formula; space group; case; method; cell volume per atom [Å3/atom]; observed
RbScGeCl6; #149; under biaxial strain of -2.25% in the (10-10) plane; HSE06 hybrid DFT; 31.5; -
LiCu6Ge; P-6m2; -; DFT (PBEsol); 11.8; -
Ca2Au2PBi; P3m1; at 4 GPa; r2SCAN meta-GGA; 22.1; -
Sn3Pb5; #215; -; r2SCAN meta-GGA; 39.5; -
Zn7S6Se; #160; -; PET-OMAD-S+D3(BJ) (machine-learned potential); 19.1; -
Mo4N3; #139; -; r2SCAN+SOC; 11.0; -
TiPdGe; P-62m; +1.2% biaxial strain in the (0001) plane; DFT (PBEsol); 15.3; unstrained TiPdGe (P-62m): volume 15.52 Å³/atom (293 K, diffraction)
Sc2Te; I4/mmm; -1.5% biaxial strain in the (001) plane; BEEF-vdW; 22.5; -
LaZrAu2Ge2; #164; -; optPBE-vdW; 21.7; -
ZrIrCoAl; F-43m; -; HSE06 hybrid DFT; 15.2; -
In2GaAlN4; #111; -; DFT (PBEsol); 13.0; -
KNa2Au3Sb2; #166; -; r2SCAN meta-GGA; 26.5; -